Calculated properties

formula & symmetry & case & method & result & lab value \\
\hline
cesium tin chloride Cs$_{2}$SnCl$_{4}$ & No. 41 & - & r2SCAN+rVV10 & calculated bandgap energy 3.02 eV & - \\
La3ScO6 & Ia-3 & - & r2SCAN & magnetic moment 0.00 μB/atom & - \\
La-Lu-Ag compound LaLuAg$_{2}$ & No. 225 & - & r2SCAN & magnetic moment 0.00 μB/atom & - \\
NaZnAsO$_4$ & P6$_3$, #173 & - & r2SCAN+rVV10 & ΔE$_{f}$ -1.72 eV per atom & - \\
CaHNiSi(103) surface & No. 62 & spin-unpolarized & r2SCAN+rVV10 & E$_{surf}$ 1.08 J/m^2 & - \\
demicheleite-(Cl) (BiClS) & No. 62 & - & r2SCAN+rVV10 & ΔE$_{f}$ -0.83 eV per atom & formation enthalpy = -208 kJ/mol (give or take 0.023, at 298 K, from decomposition pressures) \\
barium magnesium antimonide BaMg$_{2}$Sb$_{2}$ & No. 62 & - & r2SCAN & magnetic moment 0.00 μB/atom & - \\
thallium technetium selenide Tl$_{2}$Tc$_{3}$Se$_{6}$ & No. 15 & - & HSE06 & calculated minimum direct band gap 1.54 eV & - \\
chalcopyrite BeCN$_{2}$(110) surface & - & - & r2SCAN & E$_{surf}$ 1.82 J/m^2 & - \\
DyNiAl & P-62m & - & r2SCAN & mean atomic volume 17.8 Å³ per atom & - \\
barium scandium gallium oxide Ba$_{2}$ScGaO$_{5}$ & No. 74 & - & LDA & magnetic moment 0.00 μB/atom & - \\
Pd2ZrTe4 & P-3m1 & - & r2SCAN+rVV10 & mean atomic volume 23.6 Å³ per atom & - \\